First-principles data

With r2SCAN, we obtain for ordered ZrGe₁.₅Si₀.₅N₄ [Imm2] an a-axis length of 5.960 Å, a b of 6.020 Å and a lattice parameter c of 8.682 Å.

Calculations on Pd14PtAu18 [C2/m] with PBEsol yield an a-axis length of 14.61 Å, a b of 10.41 Å and a lattice parameter c of 7.524 Å.

With PBEsol, we obtain for a substitutional Ta impurity at the Co site in Heusler MnCo₂Si [Fm3̄m] (1-in-16 replacement) an a-axis length of 5.601 Å, an average distance from the dopant site to its 8 nearest neighbors of 2.506 Å and an atomic volume change ΔΩ/Ω_0 of 2.199 %.

Calculations on IrGe [Pnma] with PBEsol yield an a-axis length of 5.550 Å, a b of 3.559 Å, a lattice parameter c of 6.247 Å, a ρ of 14.26 g/cm^3, a mean nearest-neighbor separation of 2.481 Å and a smallest interatomic separation of 2.481 Å. In the lab, it shows a = 5.611, b = 3.49, c = 6.281 Å (diffraction, on the paper's own axes).

Calculations on a substitutional Sn impurity at the Pt site in L11 PtCu (1-in-16 replacement) with r2SCAN yield an a-axis length of 2.736 Å, a lattice parameter c of 12.75 Å, an average distance from the dopant site to its 12 nearest neighbors of 2.722 Å and an atomic volume change ΔΩ/Ω_0 of 1.210 %.

Calculations on MgCo₂P₂ [I4/mmm] with r2SCAN yield an a-axis length of 3.725 Å and a lattice parameter c of 9.023 Å.

Calculations on a substitutional Cl impurity at the S site (site 1 of 2) in ordered PtSSe₀.₅Te₀.₅ [P2₁/m] (1-in-8 replacement) with r2SCAN+D3(BJ) yield an a-axis length of 5.296 Å, a b of 3.725 Å, a lattice parameter c of 12.87 Å, an average distance from the dopant site to its 3 nearest neighbors of 2.579 Å and an atomic volume change ΔΩ/Ω_0 of -0.265 %.

Calculations on Mn substituting for Ni in MgNi2 [Fd-3m] (1 in 16) with PBEsol yield an a-axis length of 6.750 Å, an average distance from the dopant site to its 6 nearest neighbors of 2.359 Å and an atomic volume change ΔΩ/Ω_0 of 0.940 %.

Calculations on In substituting for Sn in Na10SrSn12 [I-43m] (1 in 24) with r2SCAN yield an a-axis length of 11.27 Å, an average distance from the dopant site to its 9 nearest neighbors of 3.274 Å and an atomic volume change ΔΩ/Ω_0 of 0.079 %.

With r2SCAN, we obtain for Co substituting for Pd (site 1 of 4) in VPd9Al2 [P4/mmm] (1 in 36) an a-axis length of 3.868 Å, a lattice parameter c of 11.55 Å, an average distance from the dopant site to its 12 nearest neighbors of 2.682 Å and an atomic volume change ΔΩ/Ω_0 of -0.172 %.

Calculations on Ti₃GeN [Cmcm] with r2SCAN yield an a-axis length of 3.171 Å, a b of 10.45 Å and a lattice parameter c of 8.067 Å.

Calculations on a substitutional Mn impurity at the Fe site in UFe₂Si₂ [I4/mmm] (1-in-10 replacement) with PBEsol yield an a-axis length of 3.916 Å, a lattice parameter c of 9.140 Å, an average distance from the dopant site to its 4 nearest neighbors of 2.262 Å and an atomic volume change ΔΩ/Ω_0 of 0.479 %.

With r2SCAN, we obtain for a substitutional Pd impurity at the Pt site (site 1 of 2) in Pt₄Au₃ [R3̄m] (doped with 25% palladium) an a-axis length of 2.821 Å, a lattice parameter c of 49.26 Å, an average distance from the dopant site to its 12 nearest neighbors of 2.815 Å and an atomic volume change ΔΩ/Ω_0 of -0.238 %.

With r2SCAN, we obtain for Mg₂Zn₅S₆Se [R3m] an a-axis length of 3.891 Å and a lattice parameter c of 66.97 Å.

With r2SCAN, we obtain for a substitutional Bi impurity at the Ge site (site 2 of 9) in ordered Sn₀.₁₂₅Ge₀.₅₆₂₅Si₀.₃₁₂₅ [Cm] (1-in-27 replacement) an a-axis length of 7.015 Å, a b of 4.048 Å, a lattice parameter c of 26.77 Å, an average distance from the dopant site to its 4 nearest neighbors of 2.775 Å and an atomic volume change ΔΩ/Ω_0 of 1.548 %.

With HSE06+D3, we obtain for At [Cmce] an a-axis length of 8.069 Å, a b of 4.740 Å, a lattice parameter c of 10.01 Å, a ρ of 7.285 g/cm^3, a mean nearest-neighbor separation of 2.933 Å and a mean layer spacing of 4.035 Å.

Calculations on Rb₃SF [Pm3̄m] with HSE06 yield an a-axis length of 5.338 Å, a ρ of 3.356 g/cm^3, a mean nearest-neighbor separation of 2.890 Å and an average bond length from S to its 12 closest atoms of 3.775 Å.

Calculations on a substitutional Pd impurity at the Ir site (site 1 of 2) in Ti₆Ir₇Al₁₆ [Fm3̄m] (1-in-7 replacement) with r2SCAN yield an a-axis length of 12.09 Å, an average distance from the dopant site to its 8 nearest neighbors of 2.546 Å and an atomic volume change ΔΩ/Ω_0 of 0.293 %.

Calculations on MnFe₂Cd [P4/mmm] with r2SCAN yield an a-axis length of 3.825 Å and a lattice parameter c of 4.016 Å.

With r2SCAN, we obtain for Zr substituting for Ti (site 2 of 2) in Ti8GaC4 [I4/m] (6.25% Zr) an a-axis length of 10.61 Å, a lattice parameter c of 3.125 Å, an average distance from the dopant site to its 3 nearest neighbors of 2.260 Å and an atomic volume change ΔΩ/Ω_0 of 1.581 %.

Calculations on a substitutional Zn impurity at the Ag site in Ag₂Hg₇P₈Br₆ [C2/m] (1-in-4 replacement) with r2SCAN yield an a-axis length of 12.85 Å, a b of 10.92 Å, a lattice parameter c of 8.347 Å, an average distance from the dopant site to its 2 nearest neighbors of 2.603 Å and an atomic volume change ΔΩ/Ω_0 of 0.351 %.

Calculations on Sn₂TiO₄ [P4₂/mbc] with PBEsol yield an a-axis length of 8.472 Å and a lattice parameter c of 5.910 Å. When it is measured, a = 8.492, c = 5.923 Å (X-ray diffraction).

Calculations on NiAg₈ [I4/mmm] with r2SCAN yield an a-axis length of 8.604 Å and a lattice parameter c of 4.011 Å.

Calculations on a substitutional Ga impurity at the Fe site in Ba₃CaFe₂O₉ [P3̄m1] (1-in-6 replacement) with r2SCAN yield an a-axis length of 5.743 Å, a lattice parameter c of 7.096 Å, an average distance from the dopant site to its 6 nearest neighbors of 2.083 Å and an atomic volume change ΔΩ/Ω_0 of 3.005 %.

Calculations on a substitutional Ag impurity at the Ru site in TaMn₄Ru [F4̄3m] (1-in-4 replacement) with r2SCAN yield an a-axis length of 6.654 Å, an average distance from the dopant site to its 16 nearest neighbors of 2.799 Å and an atomic volume change ΔΩ/Ω_0 of 0.943 %.

Calculations on Ga3AlPAs3 [Pmm2] with r2SCAN yield an a-axis length of 3.975 Å, a b of 7.949 Å and a lattice parameter c of 5.608 Å.

With r2SCAN+rVV10, we obtain for Ge₂SbSe₃ [P1̄] an a-axis length of 3.717 Å, a b of 7.885 Å and a lattice parameter c of 10.60 Å.

With r2SCAN, we obtain for ordered BeHg₀.₅Zn₀.₅S₂ [Cm] an a-axis length of 12.53 Å, a b of 3.687 Å and a lattice parameter c of 6.438 Å.

With r2SCAN, we obtain for Y₂IrGe [P2₁/m] an a-axis length of 5.806 Å, a b of 4.103 Å, a lattice parameter c of 8.062 Å, a ρ of 8.197 g/cm^3, a mean nearest-neighbor separation of 2.762 Å and a β angle of the conventional unit cell of 111.0 °.

Calculations on a substitutional F impurity at the O site (site 1 of 2) in Na₅InO₄ [Pmmn] (1-in-16 replacement) with r2SCAN yield an a-axis length of 7.397 Å, a b of 7.632 Å, a lattice parameter c of 5.469 Å, an average distance from the dopant site to its 6 nearest neighbors of 2.432 Å and an atomic volume change ΔΩ/Ω_0 of 1.530 %.

Calculations on As substituting for Te (next to 4 Hg) in CdHg4Te5 [I-4] (1 in 15) with r2SCAN yield an a-axis length of 10.33 Å, a lattice parameter c of 6.518 Å, an average distance from the dopant site to its 4 nearest neighbors of 2.573 Å and an atomic volume change ΔΩ/Ω_0 of -2.021 %.

Calculations on V₄AuAlB₂ [Amm2] with r2SCAN yield an a-axis length of 13.31 Å, a b of 2.961 Å, a lattice parameter c of 5.131 Å, a ρ of 7.378 g/cm^3, a mean nearest-neighbor separation of 2.239 Å and an average bond length from Al to its 12 closest atoms of 2.843 Å.